Computed values

crystal; space group; case; functional; remark; result; experiment
ordered Hf0.5Ti0.5N; P4/mmm; lattice fixed to that of HfZrN2; r²SCAN+rVV10; -; "density of states within about 0.2 eV of the Fermi level 0.473 states/eV per atom; mean Fermi velocity 6.558 10⁵ m/s"; -
Hf3NbFe8; P3m1; no spin; LDA; doubtful: it includes the strain energy of another functional's geometry; energy relative to the ferromagnetic start -64.22 meV per Fe atom; -
NbWO5; Amm2; under biaxial strain of -1.2% in the (001) plane; PBEsol; -; "lattice constant a 3.780 Å; lattice constant b 3.761 Å; lattice constant c 13.07 Å; density 6.375 g/cm³; mean distance to the nearest neighbour 1.903 Å; shortest distance from Nb to its first shell of neighbours 1.890 Å"; -
NaSr2AsI2; P-6m2; -; PBEsol; -; volume 34.7 Å³ per atom; -
Al4TeSeS2; P3m1; -; PBEsol+D3(BJ)+SOC; -; volume 23.1 Å³ per atom; -
ordered In0.5Ga0.5As; P3m1; under biaxial strain of -1.6% in the (0001) plane; MACE-MPA-0 (machine-learned potential); -; lowest optical phonon at the zone centre (negative if imaginary) 37.35 cm⁻¹; -
PbMnSiO4; Pnma; -; r²SCAN; -; net magnetic moment 0.00 μB per atom; -
Ga3AsSb2; Imm2; -1.6% uniaxial strain along [100]; PBE+rVV10L; -; calculated band gap 0.00 eV; -
Au3Ag3Sn2; Pm; -; vdW-DF-C09; doubtful; density of states within about 0.2 eV of the Fermi level 0.301 states/eV per atom; -
ilmenite magnesium titanate; -; -; PBE; doubtful; mean electron effective mass 3.71 electron masses; -
15R-zinc sulphide; R3m; -; r²SCAN; -; volume 19.6 Å³ per atom; volume 19.85 Å³/atom (15-layer polytype, diffraction)
ordered Ta0.5Nb0.5C; R-3m; under uniaxial strain of +2.25% in the [0001] direction; PBEsol; -; calculated band gap 0.00 eV; -
AuCuSn2; P-3m1; -1.5% uniaxial strain along [0001]; PBEsol; -; "density of states within about 0.2 eV of the Fermi level 0.317 states/eV per atom; mean Fermi velocity 11.44 10⁵ m/s; uniaxial stress, positive in tension -2.358 GPa"; -
L11 NiCu; R-3m; -; WC; doubtful; "density of states within about 0.2 eV of the Fermi level 0.841 states/eV per atom; spin polarisation near the Fermi level -27.84 %"; -
D022 VAl3; I4/mmm; -; r²SCAN; -; mean Fermi velocity 2.252 10⁵ m/s; -
YInAl2N4; C2/m; -; PET-OMAD-S (machine-learned potential); -; "shear modulus (Hill average) 116.5 GPa; Young's modulus (Hill average) 291.4 GPa; Poisson's ratio (Hill average) 0.250; longitudinal speed of sound in a polycrystal 7.619 km/s; transverse speed of sound in a polycrystal 4.397 km/s; elastic Debye temperature 657.5 K"; -
Al3Sn; C2/m; -; WC; -; volume 19.6 Å³ per atom; -
AuAgSn8; C222; under biaxial strain of +1.5% in the (001) plane; SevenNet-l3i5 (machine-learned potential); -; "energy relative to the unstrained cell 1.881 meV/atom; mean in-plane stress, positive in tension 0.740 GPa"; -
Li2PdI6; I4/mmm; -; PET-OMat-S (machine-learned potential); without LO-TO splitting; highest zone-center phonon frequency 209 cm⁻¹; -
potassium telluride; Fm-3m; -; CHGNet 0.3.0 (machine-learned potential); -; volume 47.0 Å³ per atom; volume 46.50 Å³/atom (diffraction)
Pb3ZrTi2O9; Pm; -1% uniaxial strain along [010]; PBEsol; -; "energy relative to the unstrained cell 0.598 meV/atom; uniaxial stress, positive in tension -1.403 GPa"; -
Cd4Ga2O7; P63/mmc; -; PBEsol; -; "density 6.583 g/cm³; mean distance to the nearest neighbour 2.084 Å; lattice constant a 3.360 Å; lattice constant c 36.18 Å; mean distance from the Cd site to its 4 nearest neighbours 2.155 Å"; -
PdAu4Cu3Sn4; C2/m; under uniaxial strain of -1.6% in the [010] direction; PBE; -; "lattice constant a 5.911 Å; lattice constant b 12.98 Å; lattice constant c 5.926 Å; density 11.41 g/cm³; mean distance to the nearest neighbour 2.715 Å; shortest distance from Cu to its first shell of neighbours 2.671 Å"; -
Zr3N2O3; Cmc21; under biaxial strain of -1% in the (100) plane; MACE-MPA-0 (machine-learned potential); -; volume 14.7 Å³ per atom; -